| formula | symmetry | theory | remark | cell volume per atom [Å^3/atom] | observed |
|---|---|---|---|---|---|
| dicobalt germanide | Pnma | LDA | doubtful | 10.8 | - |
| intermetallic Nd2Fe15Al2 | R-3m | PBE | - | 13.7 | - |
| iron cobalt palladium boride FeCo2PdB4 | Pm | PBEsol | - | 8.2 | - |
| body-centered cubic molybdenum | - | LDA | - | 15.0 | volume = 15.58 Å³/atom (diffraction) |